Calculations on lithium on the copper site in chalcopyrite copper indium ditelluride (site fraction 1/8) with DFT (r2SCAN) yield a lattice constant a of 6.256 Å, a lattice constant c of 12.52 Å, a mean distance from the doped site to its 4 nearest neighbours of 2.706 Å and a change in volume per atom of 1.000 %.
Calculations on Cs2Hg2SnTe4 [#2] with DFT-PBEsol yield a lattice constant a of 4.688 Å, a lattice constant b of 8.727 Å and a lattice constant c of 8.824 Å.
Calculations on rhenium on the silicon site in chalcopyrite magnesium silicon diphosphide (site fraction 1/8) with hybrid DFT (HSE06) yield a lattice constant a of 5.699 Å, a lattice constant c of 10.30 Å, a mean distance from the doped site to its 4 nearest neighbours of 2.278 Å and a change in volume per atom of 0.910 %.
Calculations on Ga2LaSr [#11] with DFT (r2SCAN) yield a lattice constant a of 6.355 Å, a lattice constant b of 4.365 Å, a lattice constant c of 9.096 Å, a density of 5.125 g/cm³, a mean distance to the nearest neighbour of 2.970 Å and a β of the conventional cell of 110.0 °.
Calculations on Rh5Pt [P4/mmm] with DFT (r2SCAN) yield a lattice constant a of 2.705 Å, a lattice constant c of 11.51 Å, a density of 14.00 g/cm³, a mean distance to the nearest neighbour of 2.681 Å and a shortest distance between two atoms of 2.671 Å.
With hybrid DFT (HSE06), we obtain for Cd6ZnTe7 [R3m] a lattice constant a of 4.597 Å and a lattice constant c of 79.01 Å.
Calculations on filled skutterudite Fe4P12Th with DFT (r2SCAN) yield a lattice constant a of 7.781 Å. When it is measured, a = 7.8 Å (diffraction).
With r²SCAN+D3(BJ), we obtain for Te substituting for Ta (site 2 of 2) in 6R-TaSe2 [R3m] (1 in 8) a lattice constant a of 3.535 Å, a lattice constant c of 37.93 Å, a mean distance from the doped site to its 6 nearest neighbours of 2.771 Å and a change in volume per atom of 4.202 %.